DFT results

UPd2Al3 in P6/mmm by PBEsol+SOC (remark: not the ground state) → average DOS within approximately ±0.2 eV of the Fermi level 1.230 states/eV per atom, max. atomic spin moment ms 1.575 Bohr magnetons, largest orbital moment magnitude on any atom 2.420 Bohr magnetons [lab value: ordered moment 0.85 μB (hexagonal, for U)]
SrPdNiAl5 in Imm2 by DFT (PBEsol) → minimum optical phonon frequency ω_min at the Γ point (imaginary modes negative) 91.63 cm⁻¹
Se3S in C2, C2 atomic arrangement with 0% mixed pairs by r2SCAN+D3(BJ) → ΔHf 0.01 eV per atom
Ti2Fe2RhCuAl2 in P-4m2 by DFT (PBEsol) → ΔHf -0.56 eV per atom
Sc3Ag3VTe8 in R-3m by HSE06 hybrid DFT → computed band gap 0.00 eV
K2MgCl2I2 in I4/mmm, at 1 GPa by r2SCAN meta-GGA → median optical transition energy 8.719 eV
AgAu2CuIn2 in P3m1, constrained to the NiAu2CuIn2 lattice by DFT (PBEsol) → mean nearest-neighbor separation 2.715 Å, ⟨dNN⟩ (Ag site, 11-fold coordination) 2.854 Å
VMoB3 in Amm2, Amm2 atomic arrangement with 39% mixed pairs by MACE-MPA-0 (machine-learned potential) → ΔHf -0.59 eV per atom
TiRuSi in Pnma, [010] axis strained uniaxially by -2% by DFT (PBEsol) → V/N 14.1 Å^3/atom [lab value: unstrained TiRuSi (Ima2): volume 14.16 Å³/atom (diffraction)]
sinoite (Si2N2O) by HSE06+BSE → index of refraction n at a wavelength of 589 nm accounting for electron-hole attraction 1.881 [lab value: refractive index 1.855 (sinoite, at 589 nm, greatest principal value)]
PdNi8CuSn2 in P3m1 by r2SCAN+rVV10 → ΔHf 0.02 eV per atom
W2CoPtSi2 in R-3m by r2SCAN meta-GGA → average DOS within approximately ±0.2 eV of the Fermi level 0.739 states/eV per atom